CeIrIn5 (P4/mmm): theory against experiment

C11. Calculations give 150 GPa with r2SCAN. Measurements give 153.1 GPa (tetragonal, single crystal, 295 K, resonant ultrasound).

C66. Calculations give 39.3 GPa with r2SCAN. Measurements give 42 GPa (tetragonal, single crystal, 295 K, resonant ultrasound).

C33. Calculations give 133 GPa with r2SCAN. Experiment gives 138.8 GPa (tetragonal, single crystal, 295 K, resonant ultrasound).

Band gap. Calculations give 0.00 eV with r2SCAN. Experiment gives 0 eV (a metal, no gap).

C13. Calculations give 50 GPa with r2SCAN. In the lab it is 53.1 GPa (tetragonal, single crystal, 295 K, resonant ultrasound).

Lattice constant c. Calculations give 7.4 Å with PBEsol. Experiment gives 7.5 Å (HoCoGa5 type) and 7.515 Å (powder X-ray diffraction).